Simulation summary

trigonal BaBi2O6 [#162]; QSGW with the vertex; band gap by QSGW with the vertex 3.94 eV; least direct gap by QSGW with the vertex 3.98 eV; vs measured: band gap 2.6 eV (powder, 295 K, diffuse reflectance), optical gap 1.93 eV (diffuse reflectance)